First-principles data

CN8Si5 (space group I-4, #82) by PET-MAD-S 1.6 (machine-learned potential) => volume 9 Å³/atom
GaAlP2 (space group Cm), +1% biaxial strain in the (010) plane by GGA-PBE => volume 21 Å³/atom
AlGaIn2Sb4 (space group Pmm2, #25), +2% [010] uniaxial strain, lateral dimensions fixed by MACE-MPA-0 (machine-learned potential) => strain energy per atom 3.123 meV atom⁻¹, uniaxial stress (tension positive) 1.495 GPa
V2H (space group C222), -1.6% biaxial strain in the (100) plane by PET-MAD-S 1.6 (machine-learned potential) => volume 10 Å³/atom
iron palladium (FePd) (space group Pm-3m, #221) by GGA-PBEsol (remark: not the ground state) => magnetic moment per atom 1.7 μ_B/atom; vs measured: FePd (alloy, Fm-3m): saturation moment per atom 1.685 μB (magnetic induction)
Ge2O8TiZr (space group Immm, #71) by MACE-MPA-0 (machine-learned potential) => volume 11 Å³/atom
Y3InN4 (space group Pm-3m), on the lattice of Sc3InN4 by DFT-LDA => modulus of rigidity (Hill average) 177.8 GPa, E_VRH 462.1 GPa, elastic constant C11 798.5 GPa, elastic constant C12 178.0 GPa, elastic constant C44 120.2 GPa
Nb3P4Ta (space group C2, #5), under uniaxial strain of +0.75% in the [100] direction by PET-OMAD-S (machine-learned potential) => strain energy per atom 0.859 meV atom⁻¹, uniaxial stress (tension positive) 2.441 GPa
HfO4Sn (space group Cmmm, #65), under uniaxial strain of +0.5% in the [001] direction by GGA-PBE => lattice parameter a 6.834 angstrom, lattice parameter b 6.888 angstrom, unit cell dimension c 3.239 angstrom, D_calc 7.869 g/cm3, mean nearest-neighbour distance 2.094 angstrom, min. Hf–1NN distance 2.090 angstrom
BiS4SbSn (space group I-4m2, #119) by PET-OMAD-S+D3(BJ) (machine-learned potential) => ΔH_f -0.4 eV per atom
rutile SnO2 (space group P42/mnm), +1.6% biaxial strain in the (001) plane, other dimensions held by DFT-LDA => strain energy per atom 7.202 meV atom⁻¹, avg. in-plane stress (+ = tension) 5.889 GPa
titanium orthosilicate (TiSiO4) (space group C2, #5), ε_biax = +2% in the (010) plane by r²SCAN => computed E_g^dir 3.916 eV